First-principles data

Compound  Symmetry  Functional  Remark  Result  observed
URhIn  P-62m  r2SCAN  -  maximum local moment m_max 2.27 Bohr magnetons; saturation magnetic polarisation J_s 0.00 T; Fermi-level spin polarization magnitude 0.0 %; energy advantage of parallel spin alignment over the best alternative arrangement -34 meV per magnetic atom  -
LiZrRhIn  F-43m  r2SCAN  -  maximum local moment m_max 0.25 Bohr magnetons; saturation magnetic polarisation J_s 0.12 T; Fermi-level spin polarization magnitude 10 %; energy advantage of parallel spin alignment over the best alternative arrangement 9 meV per magnetic atom  -
Li2FeS2  P21/m  r2SCAN  -  maximum local moment m_max 3.32 Bohr magnetons; saturation magnetic polarisation J_s 0.00 T; energy advantage of parallel spin alignment over the best alternative arrangement -8 meV per magnetic atom  -
Ba2RuO3(BO3)  P4bm  r2SCAN  -  maximum local moment m_max 1.24 Bohr magnetons; saturation magnetic polarisation J_s 0.00 T; energy advantage of parallel spin alignment over the best alternative arrangement -116 meV per magnetic atom  -
Gd4As3Te  Pm-3m  r2SCAN  -  maximum local moment m_max 7.05 Bohr magnetons; saturation magnetic polarisation J_s 0.00 T; Fermi-level spin polarization magnitude 0.0 %; energy advantage of parallel spin alignment over the best alternative arrangement -15 meV per magnetic atom  -
MnGaO2(OH)2  Fdd2  r2SCAN+U  -  maximum local moment m_max 3.36 Bohr magnetons; saturation magnetic polarisation J_s 0.00 T; energy advantage of parallel spin alignment over the best alternative arrangement -9.4 meV per magnetic atom  -
Ac2CuTcO6  P21/c  r2SCAN+rVV10  -  maximum local moment m_max 1.57 Bohr magnetons; saturation magnetic polarisation J_s 0.00 T; energy advantage of parallel spin alignment over the best alternative arrangement -133 meV per magnetic atom  -
Sr2CuTaO6  I4/m  r2SCAN  -  maximum local moment m_max 1.03 Bohr magnetons; saturation magnetic polarisation J_s 0.00 T; energy advantage of parallel spin alignment over the best alternative arrangement -97 meV per magnetic atom  -
Rb2FeO4  P-3m1  r2SCAN+U  -  maximum local moment m_max 1.43 Bohr magnetons; saturation magnetic polarisation J_s 0.00 T; energy advantage of parallel spin alignment over the best alternative arrangement -1 meV per magnetic atom  -
CrVO2(CO3)  P-1  r2SCAN  -  maximum local moment m_max 2.40 Bohr magnetons; saturation magnetic polarisation J_s 0.76 T; energy advantage of parallel spin alignment over the best alternative arrangement 0.2 meV per magnetic atom  -
MgMnF4  P2/c  r2SCAN+U+rVV10  the magnetic order is undecided  maximum local moment m_max 4.25 Bohr magnetons; saturation magnetic polarisation J_s 0.00 T; energy advantage of parallel spin alignment over the best alternative arrangement 0.0 meV per magnetic atom  -
TiCr2  P6/mmm  r2SCAN  -  maximum local moment m_max 3.08 Bohr magnetons; saturation magnetic polarisation J_s 0.00 T; Fermi-level spin polarization magnitude 0.0 %; energy advantage of parallel spin alignment over the best alternative arrangement -298 meV per magnetic atom  -
CuMnP2Se6  C2  r2SCAN+rVV10  -  maximum local moment m_max 4.23 Bohr magnetons; saturation magnetic polarisation J_s 0.21 T; Fermi-level spin polarization magnitude 100 %; energy advantage of parallel spin alignment over the best alternative arrangement 14 meV per magnetic atom  -
MnAl2Te4  I-4  r2SCAN+rVV10  -  maximum local moment m_max 4.38 Bohr magnetons; saturation magnetic polarisation J_s 0.00 T; energy advantage of parallel spin alignment over the best alternative arrangement -5 meV per magnetic atom  -
double perovskite NiMnSc2O6  -  r2SCAN+U+rVV10  the magnetic order is undecided  maximum local moment m_max 2.64 Bohr magnetons; saturation magnetic polarisation J_s 0.60 T; energy advantage of parallel spin alignment over the best alternative arrangement 0.0 meV per magnetic atom  -
VRuP  Pmmn  PBEsol  the magnetic order is undecided  maximum local moment m_max 0.60 Bohr magnetons; saturation magnetic polarisation J_s 0.00 T; Fermi-level spin polarization magnitude 0.0 %; energy advantage of parallel spin alignment over the best alternative arrangement -2 meV per magnetic atom  -
CoGeO3  R-3  r2SCAN+U  -  maximum local moment m_max 2.58 Bohr magnetons; saturation magnetic polarisation J_s 0.00 T; energy advantage of parallel spin alignment over the best alternative arrangement -5 meV per magnetic atom  CoGeO3 (C2/c): ordered moment 2.86 μB (single crystal, for Co, 3 K, single-crystal neutron diffraction)
K2Co2F9  P3m1  r2SCAN+U  the magnetic order is undecided  maximum local moment m_max 2.98 Bohr magnetons; saturation magnetic polarisation J_s 0.31 T; energy advantage of parallel spin alignment over the best alternative arrangement 0.0 meV per magnetic atom  -
Pb2CuO2Cl2  I4/mmm  r2SCAN+rVV10  -  maximum local moment m_max 0.53 Bohr magnetons; saturation magnetic polarisation J_s 0.00 T; energy advantage of parallel spin alignment over the best alternative arrangement -105 meV per magnetic atom  -
FeScF6  Fm-3m  HSE06  -  maximum local moment m_max 4.15 Bohr magnetons; saturation magnetic polarisation J_s 0.00 T  -
CoF3  C2/c  r2SCANh  -  maximum local moment m_max 3.12 Bohr magnetons; saturation magnetic polarisation J_s 0.00 T; energy advantage of parallel spin alignment over the best alternative arrangement -130 meV per magnetic atom  CoF3 (R-3c): ordered moment 4.4 μB (for Co, 4.2 K)
FeS  P42/mnm  r2SCAN+rVV10  -  maximum local moment m_max 3.06 Bohr magnetons; saturation magnetic polarisation J_s 0.00 T; Fermi-level spin polarization magnitude 0.0 %; energy advantage of parallel spin alignment over the best alternative arrangement -207 meV per magnetic atom  FeS (hexagonal): ordered moment 4 μB (for Fe, neutron diffraction)
Mn3VO6  P1  r2SCAN+U  -  maximum local moment m_max 4.08 Bohr magnetons; saturation magnetic polarisation J_s 0.44 T; energy advantage of parallel spin alignment over the best alternative arrangement -9.9 meV per magnetic atom  -
LaCo3  R-3m  PBE  -  maximum local moment m_max 1.51 Bohr magnetons; saturation magnetic polarisation J_s 0.00 T; Fermi-level spin polarization magnitude 0.0 %; energy advantage of parallel spin alignment over the best alternative arrangement -7 meV per magnetic atom  -
PtTcF6  C2/m  r2SCAN  -  maximum local moment m_max 1.60 Bohr magnetons; saturation magnetic polarisation J_s 0.00 T; energy advantage of parallel spin alignment over the best alternative arrangement -4 meV per magnetic atom  -
NiWO4  P21/c  r2SCAN+U  -  maximum local moment m_max 1.69 Bohr magnetons; saturation magnetic polarisation J_s 0.00 T; energy advantage of parallel spin alignment over the best alternative arrangement -4.3 meV per magnetic atom  NiWO4 (P2/c): ordered moment 2.25 μB (for Ni, by neutron diffraction, on a single crystal)
KTi3Cl6  P-31m  r2SCANh  -  maximum local moment m_max 1.78 Bohr magnetons; saturation magnetic polarisation J_s 0.00 T; energy advantage of parallel spin alignment over the best alternative arrangement -148 meV per magnetic atom  -
KMn2P2  I4/mmm  r2SCAN+rVV10  -  maximum local moment m_max 3.43 Bohr magnetons; saturation magnetic polarisation J_s 0.00 T; Fermi-level spin polarization magnitude 0.0 %; energy advantage of parallel spin alignment over the best alternative arrangement -312 meV per magnetic atom  -
Rb4Ni3F12  P2/m  r2SCAN+U  the magnetic order is undecided  maximum local moment m_max 1.73 Bohr magnetons; saturation magnetic polarisation J_s 0.15 T; energy advantage of parallel spin alignment over the best alternative arrangement 0.0 meV per magnetic atom  -
VMn6Ge6  Immm  r2SCAN  -  maximum local moment m_max 2.52 Bohr magnetons; saturation magnetic polarisation J_s 0.70 T; Fermi-level spin polarization magnitude 33 %; energy advantage of parallel spin alignment over the best alternative arrangement -29 meV per magnetic atom  -
Ce2Mg2Al6C7  R-3m  r2SCAN  -  maximum local moment m_max 0.41 Bohr magnetons; saturation magnetic polarisation J_s 0.06 T; Fermi-level spin polarization magnitude 46 %; energy advantage of parallel spin alignment over the best alternative arrangement 0.0 meV per magnetic atom  -
KTi2F7  C2/c  r2SCAN+U  -  maximum local moment m_max 0.73 Bohr magnetons; saturation magnetic polarisation J_s 0.15 T; energy advantage of parallel spin alignment over the best alternative arrangement 3 meV per magnetic atom  -